DFT results

According to DFT (PBEsol), ordered TlMg0.5Zn0.5H3 (Fm-3m) (remark: doubtful) has a mh* (harmonic average over directions) of 0.485 m_0.
According to DFT (PBE), Ru2Co3Cu5 (P-6m2) has a mean atomic volume of 12.1 Å³ per atom.
According to r2SCAN meta-GGA, CoPt2RuSi4 (Pm) (under 6 GPa pressure) has a calculated VBM–CBM gap of 0.00 eV.
According to DFT-LDA, Al3PAs2 (C2221) has a calculated VBM–CBM gap of 1.38 eV.
At the RPBE level, CoNiGe2 (Pmc21) (remark: doubtful: it includes the strain energy of another functional's geometry) shows an enthalpy of formation of -0.06 eV/atom.
At the r2SCAN+rVV10 level, WSbI (P-6m2) shows a DOS within ~0.2 eV of EF of 0.881 states/eV per atom.
At the DFT (PBEsol) level, Zn3SeTe2 (Imm2) (remark: without LO-TO splitting) shows a highest optical phonon frequency at Γ of 215 cm⁻¹.
According to DFT-LDA, ordered Hf0.5Ti0.5Si2 (Amm2) (remark: doubtful: it includes the strain energy of another functional's geometry) has an enthalpy of formation of -0.68 eV/atom.
According to PW91, BaHfInSn2 (Cmmm) has a DOS within ~0.2 eV of EF of 0.655 states/eV per atom.
At the Tersoff (force field) level, SiO2 (Imma) (-0.8% biaxial strain in the (100) plane) shows a lowest zone-center optical phonon frequency (negative if imaginary) of -203.3 cm⁻¹.
At the DFT (PBEsol) level, Zr4HfO10 (Immm) (at 3 GPa) (remark: doubtful) shows a mh* (harmonic average over directions) of 0.701 m_0.
At the vdW-DF-cx level, ZrTi6N7 (C2/m) (remark: doubtful: it includes the strain energy of another functional's geometry) shows an enthalpy of formation of -1.95 eV/atom.
At the DFT (PBE) level, alpha-bismuth iron oxide (under 2.5 GPa pressure) shows a highest spin moment of any atom of 3.677 Bohr magnetons. In the lab, BiFeO3 (rhombohedrally distorted perovskite, R3c) at ambient pressure shows an ordered moment of 4.11 μB (single crystal, for Fe).
According to DFT (PBEsol), AlNbC2 (P63mc) (remark: doubtful: the gap is so narrow that the bands may be inverted) has a mh* (harmonic average over directions) of 0.548 m_0.
At the DFT (PBE) level, Ni2Ge (Pnma) shows a mean atomic volume of 12.0 Å³ per atom.
At the DFT (PBE) level, TiNbCN (P4/mmm) shows a DOS within ~0.2 eV of EF of 0.364 states/eV per atom and an avg. Fermi velocity vF of 7.501 10⁵ m/s.
According to DFT (PBE), Mg2HgSeTe2 (I-4m2) (biaxially strained by +1.2% in the (001) plane) has an E_strained − E_unstrained of 1.028 meV/atom and a half-trace of the in-plane stress tensor (compression negative) of 0.447 GPa.
According to PBE+D3(BJ), ordered Ga0.2Al0.8P (Imm2) ([010] axis strained uniaxially by -0.5%) has a mh* (harmonic average over directions) of 0.324 m_0.
According to PET-OMat-S (machine-learned potential), Fe3Co2Mn (P-3m1) (+2% biaxial strain in the (10-10) plane, other dimensions held) has an E_strained − E_unstrained of 11.74 meV/atom and a half-trace of the in-plane stress tensor (compression negative) of 7.988 GPa.
At the DFT (PBE) level, CeLaRu4 (F-43m) (under 12 GPa pressure) (remark: doubtful) shows a DOS within ~0.2 eV of EF of 0.896 states/eV per atom.
According to B3LYP, lanthanum aluminium oxide (P3m1) has a calculated lowest direct band-gap energy E_dir of 4.674 eV. Experiment gives LaAlO3 (R-3c) a band gap of 5.6 eV (single crystal, optical measurement).
At the DFT (PBE) level, Hf4S5TeSe2 (Cm) (remark: doubtful: it includes the strain energy of another functional's geometry) shows an enthalpy of formation of -1.40 eV/atom.
According to DFT (PBE), BeCd4Zn3Se8 (Pm) has a calculated lowest direct band-gap energy E_dir of 1.063 eV.
At the DFT (PBEsol) level, ordered Zr0.5Ti0.5CoBi (P-4m2) (lattice fixed to that of ZrTiCo2Sb2) (remark: without LO-TO splitting) shows a highest optical phonon frequency at Γ of 276 cm⁻¹.
According to DFT (PBE), HfCr2N3 (I4/mmm) (lattice fixed to that of HfTi2N3) has a magnetic moment per atom of 0.94 μB/atom.
At the r2SCAN meta-GGA level, TaRu2 (Fd-3m) shows a DOS within ~0.2 eV of EF of 1.144 states/eV per atom.
At the DFT-LDA level, Au3Ni (Pm-3m) (lattice fixed to that of Pt3Ni) shows an avg. Fermi velocity vF of 6.493 10⁵ m/s and a highest spin moment of any atom of 0.000 Bohr magnetons.
According to DFT (PBEsol), V3Ge (Pm-3m) (remark: doubtful) has an avg. Fermi velocity vF of 2.027 10⁵ m/s.
At the r2SCAN meta-GGA level, HfTi2VS8 (Pmmm) shows a magnetic moment per atom of 0.09 μB/atom.
According to DFT (PBE), CuMnO2 (P-1) (under 3 GPa pressure) (remark: doubtful) has a mh* (harmonic average over directions) of 3.460 m_0.
At the PBE+U level, BaV3O7 (Pmmn) shows a mean atomic volume of 15.7 Å³ per atom.
According to r2SCAN meta-GGA, cubic perovskite KSnI3 (Pm-3m) (at 4 GPa) has a mean atomic volume of 40.7 Å³ per atom.